DFT results

Within WC, a neutral C monovacancy (next to 6 V) in Zr3V2C5 [R-3m, #166] (relative to the pure elements, supercell of 40 atoms) (remark: doubtful: it includes the strain energy of another functional's geometry) is found to have a defect formation energy of -0.25 eV. Zr3SnO8 [Immm] was studied in MACE-MPA-0 (machine-learned potential), where its SnO2–ZrO2 mixing energy (P42/mnm endmembers as reference) equals 26.87 meV per atom. Within PBEsol, zinc-blende CdS [F-43m] is found to have an atomic volume of 24.8 A^3/atom. When it is measured, the volume is 24.81 Å³/atom (diffraction). A substitutional Na impurity at the Ge site in kesterite Cu2ZnGeS4 (1-in-4 replacement) was studied in PBEsol+DMFT, where its largest persistent d-electron local moment in the paramagnet equals 0.005 μB and its max. d-shell μ_inst equals 0.219 μB. Within r²SCAN, a substitutional Sb impurity at the Cr site (8-fold site) in Mo4Cr3 [I4/mmm, #139] (1-in-15 replacement) (remark: doubtful) is found to have an energy of substitution of 0.92 eV. Within MACE-MPA-0 (machine-learned potential), a neutral P monovacancy in Ta4CoP [I422, #97] (relative to the pure elements, supercell of 24 atoms) is found to have a defect formation energy of 4.54 eV. A substitutional Pb impurity at the In site (12-fold site) in Rh5In6 [Immm, #71] (16.7% Pb doping) was studied in r²SCAN, where its density of states N(E) averaged over approximately EF ± 0.4 eV equals 0.451 states/eV per atom. the Pd5S2(0 0 1) surface [C2/c, #15] (film thickness 8.0 Å) was studied in PBEsol, where its surface energy per unit area equals 0.97 J m-2.